DFT results

Compound, Symmetry, System, Theory, Remark, Result, experiment
MoAuSe4, "P2/m, No. 10", -, HSE03, -, density of states within about 0.4 eV of the Fermi level 0.402 states/eV per atom, -
ScZnGaAl, "Pmmm, No. 47", -, MACE-MPA-0 (machine-learned potential), -, bulk modulus 87 GPa, -
gallium antimonide, "Cmc21, No. 36", -, MACE-MPA-0 (machine-learned potential), -, highest zone-centre vibration of the computed cell 202.7 cm⁻¹, -
TaAu, P4/nmm, -, r²SCAN, -, volume 18 Å³ per atom, -
ordered Mg0.5Zn0.5S0.75Se0.25, "P3m1, No. 156", -, GGA-PBEsol, -, volume 22 Å³ per atom, -
PbCO2Cl, "C2/m, No. 12", -, r²SCAN, -, shortest distance from Pb to its first shell of neighbours 2.505 Å; longest distance from Pb to its first shell of neighbours 2.736 Å, -
MgTlO6I, "P312, No. 149", -, GGA-PBEsol, -, formation energy -1.1 eV per atom, -
ZrCu2Ge, "P63/mmc, No. 194", -, MACE-MPA-0 (machine-learned potential), -, volume 15 Å³ per atom, -
LiMg2Hf3Ir6, Immm, -, GGA-PBEsol, -, density of states within about 0.4 eV of the Fermi level 0.294 states/eV per atom; shear modulus (Hill average) 89.56 GPa; Young's modulus (Hill average) 233.5 GPa; Poisson's ratio (Hill average) 0.303; longitudinal speed of sound in a polycrystal 4.512 km/s; transverse speed of sound in a polycrystal 2.397 km/s, -
Cs2HfCl4Br2, C2/m, +1% biaxial strain in the (100) plane, r²SCAN, -, lowest optical phonon at the zone centre (negative if imaginary) 33.04 cm⁻¹; mean electronic relative permittivity 2.922; long-wavelength refractive index (mean over directions) 1.710, -
Mg3PBrI2, "Pm, No. 6", -, LDA, -, calculated band gap 2.0 eV, -
SnSbTe3, P21/m, -, rVV10, -, formation energy -0.2 eV per atom, -
InSc2N3, "I-4m2, No. 119", -, GGA-PBEsol, -, lowest optical phonon at the zone centre (negative if imaginary) 123.7 cm⁻¹; mean lattice thermal conductivity at 300 K 42.13 W/(m K); lattice thermal conductivity across the c axis at 300 K 52.46 W/(m K); mean lattice thermal conductivity at 300 K with a single isotope of each element 42.25 W/(m K), -
gallium suboxide, "P63mc, No. 186", -, r²SCAN, -, formation energy -0.8 eV per atom, Ga2O (phase not stated): formation enthalpy = -85 kcal/mol (298 K)
WVMo2S8, "P-6m2, No. 187", -, r²SCAN+D3(BJ), without LO-TO splitting, highest zone-center phonon frequency 472 cm⁻¹, -
Zr2ZnIn, "I4/mmm, No. 139", -, MACE-MPA-0 (machine-learned potential), -, elastic constant C44 73.10 GPa; Poisson's ratio (Hill average) 0.300; longitudinal speed of sound in a polycrystal 4.433 km/s; transverse speed of sound in a polycrystal 2.367 km/s; elastic Debye temperature 288.1 K, -
Ag2VPO6, "C2/m, No. 12", -2% (010) biaxial strain, r²SCAN, -, "energy relative to the unstrained cell 4.263 meV/atom; mean in-plane stress, positive in tension -2.919 GPa", -
Sc2Si2Se7, "C2/m, No. 12", -, MACE-MPA-0 (machine-learned potential), -, bulk modulus 43 GPa, -
HfTa2W3C6, P4mm, -, PET-MAD-S 1.6 (machine-learned potential), -, bulk modulus 296 GPa, -
RuNO2F6, "Cmmm, No. 65", -, HSE06+D3(BJ), -, formation energy -1.3 eV per atom, -
NiAs-type magnesium selenide, "P63/mmc, No. 194", -, r²SCAN, -, bulk modulus 67 GPa, "MgSe (Fm-3m): bulk modulus = 62.8 GPa (powder, energy-dispersive X-ray diffraction under pressure)"
stannite Cu2HgGeTe4, I-42m, -, HSE, -, mean electron effective mass 0.05 electron masses, -
ordered InP0.75Sb0.25, "P3m1, No. 156", -, GFN1-xTB (tight binding), without LO-TO splitting, highest zone-center phonon frequency 340 cm⁻¹, -
InGaAl2P4, Amm2, -, LAK, doubtful: it includes the strain energy of another functional's geometry, formation energy -0.6 eV per atom, -
potassium orthovanadate, "Imm2, No. 44", -, PET-OMat-S (machine-learned potential), without LO-TO splitting, highest zone-center phonon frequency 821 cm⁻¹, -
Li2ZnSiSe4, I-4, on the lattice of Li2CdSiSe4, PET-MAD-S 1.6 (machine-learned potential), -, lowest optical phonon at the zone centre (negative if imaginary) 68.70 cm⁻¹, -
VRh, "P4/mmm, No. 123", at the lattice parameters of VPt, LDA, -, density of states within about 0.2 eV of the Fermi level 1.200 states/eV per atom; mean Fermi velocity 4.395 10⁵ m/s; largest spin moment on one atom 0.000 μB, -
Y2SSeH2, P-3m1, -, QSGW, -, calculated smallest direct gap 3.300 eV, -
delta-Al3Ni2, P-3m1, +2.25% shear strain between [0001] and [11-20], GGA-PBEsol, -, density of states within about 0.2 eV of the Fermi level 0.261 states/eV per atom; energy relative to the unstrained cell 1.946 meV/atom; shear stress 2.100 GPa, -
HfTi2Re, Immm, -, HSE, -, volume 18 Å³ per atom, -
ordered TaCuSiAs0.5P0.5, "P4mm, No. 99", -, r²SCAN-L, -, density of states within about 0.2 eV of the Fermi level 0.381 states/eV per atom, -
ScKF4, "P4/mmm, No. 123", at the lattice parameters of ScAgF4, rev-vdW-DF2, -, calculated band gap 5.1 eV, -